Calculated properties

With HSE, we obtain for LuO2 (space group Immm) a calculated minimum vertical band gap of 5.266 eV.
With r²SCAN, we obtain for rock-salt indium nitride (+2.25% shear strain between [110] and [001]) (remark: without LO-TO splitting) a highest-frequency Γ mode without LO–TO splitting of 283 1/cm. In experiments on InN (F-43m), the highest zone-centre phonon is 457 cm⁻¹ (film, Raman scattering).
Calculations on MoRu3 (space group #194) (on the lattice of MoCo3) with r²SCAN+rVV10 yield an electronic density of states near the Fermi level (within about 0.2 eV) of 0.718 states/eV per atom.
Calculations on ZnYSn2 (space group #139) with PET-OMat-S (machine-learned potential) yield a lowest ω_opt(Γ) (< 0 if imaginary) of 51.19 1/cm.
Calculations on NbGe2 (niobium digermanide) (space group #139) with r²SCAN yield a formation energy of -0.25 eV atom⁻¹. Measurements on NbGe2 (P6222) find a formation enthalpy of -20.8 kcal/mol, or -0.301 eV/atom (298 K).
Calculations on Lu2AuCuGe2 (space group P3m1) with GGA-PBEsol (remark: doubtful) yield an unscreened plasma frequency along c of 1.247 eV and a ρλ along the c-axis of 133.1 10⁻¹⁶ Ω m².
With GGA-PBEsol, we obtain for Mg3PtCu2 (space group #123) (remark: without LO-TO splitting) a highest-frequency Γ mode without LO–TO splitting of 299 1/cm.
Calculations on ordered Ga0.75Al0.25P0.5As0.5 (space group #25) (at 1.5 GPa) with GGA-PBEsol (remark: without LO-TO splitting) yield a highest-frequency Γ mode without LO–TO splitting of 429 1/cm.
With HSE, we obtain for Ba2As (space group #139) (-1.5% biaxial strain in the (100) plane) (remark: without LO-TO splitting) a highest-frequency Γ mode without LO–TO splitting of 146 1/cm.
Calculations on MnCoPtNi (space group #47) (-1.5% biaxial strain in the (001) plane) with MACE-MPA-0 (machine-learned potential) yield an E_strained − E_unstrained of 5.272 meV/atom and an average in-plane stress (σxx + σyy)/2 (tensile > 0) of -4.531 GPa.
With rVV10, we obtain for 3R-tungsten diselenide (space group #160) (remark: doubtful) a c-axis component of the lattice thermal conductivity tensor at room temperature of 2.599 W m-1 K-1. In experiments on WSe2 (phase not stated), the thermal conductivity is 0.05 W/(m K) (along c, record low value, not typical of bulk crystal).
With GGA-PBEsol, we obtain for Ba2MgAl7 (space group #115) (on the lattice of Ba2ZnAl7) a phonon-limited basal-plane resistivity at room temperature of 17.65 μΩ cm, a c-axis electron-phonon resistivity at room temperature of 70.80 μΩ cm, an electron-phonon interaction constant lambda of 0.254 and an electron mean free path at room temperature of 13.68 nm.
Calculations on Hf2TiS6 (space group P-3m1) (-2% biaxial strain in the (0001) plane) with PBEsol+DMFT yield a long-time d-shell moment in the paramagnet (maximum over sites) of 0.044 μB and a largest instantaneous d-shell magnetic moment of 1.431 μB.
With PET-OMat-S (machine-learned potential), we obtain for Ti3MnFe2 (space group #123) a G_VRH of 82.10 GPa, a Hill Young's modulus EH of 213.6 GPa, a C11 of 337.9 GPa, a C12 of 101.9 GPa, a C13 of 97.69 GPa and a C33 of 338.7 GPa.
Calculations on Pb4SnSSe4 (space group R3m) with revPBE0 yield a volume of 29.0 Å³/atom.
Calculations on GeSbF5 (space group #15) with LDA (remark: doubtful: it includes the strain energy of another functional's geometry) yield a formation energy of -2.31 eV atom⁻¹.